Calculated properties

Within mBEEF, rhombohedral Sc2SnSb [R-3m, #166] is found to have a volume per atom of 25.1 Å³/atom.
orthorhombic CdZn2S2Te [Imm2, #44] was studied in BEEF-vdW, where its volume per atom equals 25.4 Å³/atom.
Within r2SCAN+rVV10, trigonal TiSnO [P3m1, #156] is found to have a volume per atom of 18.5 Å³/atom.
CuCd2As2O8 [P-1] was studied in SevenNet-l3i5 (machine-learned potential), where its volume per atom equals 14.6 Å³/atom.
trigonal Ga3Al2BAs6 [P3m1, #156] ((0001) biaxial strain, ε = +1.6%) was studied in GGA-PBEsol, where its volume per atom equals 21.7 Å³/atom.
Within DFT-LDA, monoclinic barium gallate [C2, #5] is found to have a volume per atom of 15.1 Å³/atom.
tetragonal V2Co [I4/mcm, #140] was studied in optB88-vdW, where its volume per atom equals 12.6 Å³/atom.
rhombohedral Ga7N2P5 [R3m, #160] was studied in r2SCAN+D4, where its volume per atom equals 17.4 Å³/atom.
Within GGA-PBEsol, orthorhombic Cd2Hg2SeTe3 [Pmm2, #25] is found to have a volume per atom of 32.7 Å³/atom.
tetragonal PbTiSe3 [P4mm, #99] was studied in PET-OMAD-S (machine-learned potential) (remark: doubtful: it relaxed to a cell whose proportions differ from the given one's by over 8%), where its volume per atom equals 26.2 Å³/atom.
Within DFT-LDA, atokite (Pd3Sn) is found to have a volume per atom of 15.3 Å³/atom. Experiment gives it a volume of 15.61 Å³/atom (diffraction).
Within HISS, rhombohedral MgZn4Se3Te2 [R3m, #160] is found to have a volume per atom of 25.8 Å³/atom.
HgSe [Pnma] was studied in r2SCAN+D3(BJ), where its volume per atom equals 27.6 Å³/atom. Experimentally, HgSe (F-43m) has a volume of 28.07 Å³/atom (diffraction).
Ag3Ga [Pm-3m] was studied in GGA-PBEsol, where its volume per atom equals 16.4 Å³/atom.
monoclinic Li2PbCl4 [C2/m, #12] was studied in r2SCAN meta-GGA, where its volume per atom equals 26.0 Å³/atom.
Within BLYP, trigonal diniobium carbide [P-3m1, #164] is found to have a volume per atom of 14.8 Å³/atom.